Simulation summary

Formula & Space group & Functional & Volume [Å³ per atom] & measured \\
\hline
cubic CaPt$_{3}$ & Pm$\bar{3}$m & r2SCAN & 16.8 & - \\
trigonal MnBr$_{2}$ & P$\bar{3}$m1 & r²SCAN+rVV10 & 26.4 & - \\
trigonal FrSbO$_{3}$ & P$\bar{3}$1c & HSE06+D3 & 20.5 & - \\
tetragonal NiIn$_{2}$ & I4/mmm & r2SCAN & 19.5 & - \\
Ba2RhIr3 & R-3m & r2SCAN & 20.3 & - \\
triclinic Li$_{3}$TcO$_{5}$ & P$\bar{1}$ & r²SCAN+rVV10 & 10.8 & - \\
LaNi2B2C & I4/mmm & r2SCAN & 11.6 & - \\
rhombohedral PbTiO$_{3}$ & R$\bar{3}$ & r2SCAN & 16.4 & PbTiO3 (P4mm): volume 12.63 Å³/atom (diffraction) \\
BaCa4Te5 & I4/m & r²SCAN+rVV10 & 34.3 & - \\
TlCu2ICl2 & P21/m & r²SCAN+rVV10 & 24.5 & - \\
layered antiperovskite Na$_{4}$OI$_{2}$ & - & r²SCAN+rVV10 & 23.9 & volume 25.03 Å³/atom (diffraction) \\
rhombohedral UWO$_{6}$ & R$\bar{3}$ & r²SCAN+D4 & 14.5 & - \\